| crystal | symmetry | system | method | remark | calculated band gap [eV] | expt. |
|---|---|---|---|---|---|---|
| Na2CdSTe | P3m1, no. 156 | applied [1-100]–[0001] shear of +2.25% | WC | - | 1.22 | - |
| Al2SiS | I-42d | -2% uniaxial strain along [100] | HSE06 hybrid DFT | - | 1.70 | - |
| ZnN6 | P21/c | - | rVV10 | - | 3.32 | - |
| CdHgC4N4Se3S | P1, no. 1 | - | evGW0@r2SCAN | - | 4.41 | - |
| Ba2ZrNbO6 | Fm-3m | at 2 GPa | HSE06 hybrid DFT | - | 0.00 | - |
| BiOF | P63mc, no. 186 | - | DFT-LDA | - | 2.87 | BiOF (P4/nmm): band gap = 3.64 eV (optical gap) |
| Mg6Hf2ZrIn3 | C2/m, no. 12 | external pressure of 2 GPa | HSE06 hybrid DFT | - | 0.00 | - |
| Ca6Se3TeS2 | C2/m | - | DFT-LDA | - | 1.75 | - |
| w-BAs | - | ε_[0001] = -1.5%, uniaxial | CAM-B3LYP | - | 4.62 | unstrained BAs (zincblende, F-43m): band gap = 1.82 eV |
| Cs2AuI | R-3m, no. 166 | - | B1WC | - | 3.83 | - |
| GaAl3N4 | R-3m, no. 166 | -1% biaxial strain parallel to (0001) | HSE06 hybrid DFT | - | 4.63 | GaAl3N4 (alloy, P63mc): band gap = 5.2 eV (film, doped, 295 K, photoluminescence) |
| ScAl2N3 | I-4m2, no. 119 | ε_[001] = -1%, uniaxial | WC | - | 2.29 | - |
| ZnMn3Te4 | R3m, no. 160 | - | HSE06 hybrid DFT | not the ground state | 1.55 | - |
| Hf2S3Se | Pm, no. 6 | - | optB88-vdW | - | 0.82 | - |
| Ba3GeO5 | P-43m, no. 215 | - | DD-PBE0 | - | 4.92 | - |
| MoAu2 | Fd-3m, no. 227 | - | HSEsol+SOC | - | 0.00 | - |
| BeZn3S2Se2 | Cmm2, no. 35 | +1% biaxial strain parallel to (001) | HSE06 hybrid DFT | - | 3.25 | - |
| K2Li2SeTe | P4mm | - | HSE06 hybrid DFT | - | 3.24 | - |
| CdHg3ZnSe5 | Imm2, no. 44 | external pressure of 2 GPa | DFT-LDA | - | 0.00 | - |
| Ga2AlAs3 | Cmc21 | - | GW (G0W0@r2SCAN) | - | 1.84 | - |
| Zr2TeSe6 | C2/m, no. 12 | - | EV93 | - | 0.70 | - |
| rhombohedral BiAlO3 | R3c | +1.6% biaxial strain in the (11-20) plane | DD-RSH-CAM | - | 5.07 | - |
| AgCu8 | I4/mmm | +2.4% biaxial strain in the (001) plane, other dimensions held | HSEsol | - | 0.00 | - |
| Cd2WMoN4 | P-6m2 | - | DFT (PBEsol) | - | 0.00 | - |